Q: What does PBEsol give for SnTaF6 [#225]?
A: The volume is 21.2 Å³/atom.

Task: estimate the r2SCAN result for ordered TiGe0.5Si1.5 [#8].
Answer: volume 14.4 Å³/atom

Task: estimate the PET-OMAD-S (machine-learned potential) result for α-GeTe [R3m] (+3% uniaxial strain along [11-20]).
Answer: volume 26.3 Å³/atom
Measurements on unstrained GeTe (Fm-3m) find a volume of 26.81 Å³/atom (diffraction).

Task: estimate the SOGGA result for MgAl2Se4 [#82].
Answer: volume 24.7 Å³/atom

Q: What does PBEsol give for Pd2Au [#139]?
A: The volume is 15.3 Å³/atom.

Task: estimate the PET-OMAD-S (machine-learned potential) result for Sn3Si7 [I-4m2] (at 0.5 GPa).
Answer: volume 23.6 Å³/atom

Task: estimate the PBEsol result for SmOsGe3 [#107].
Answer: volume 19.3 Å³/atom

Task: estimate the r2SCAN+D3(BJ) result for ZrSiO4 [I41/amd] (+3% biaxial strain in the (110) plane).
Answer: volume 11.1 Å³/atom
In experiments on unstrained ZrSiO4 (I41/amd), the volume is 10.90 Å³/atom (diffraction).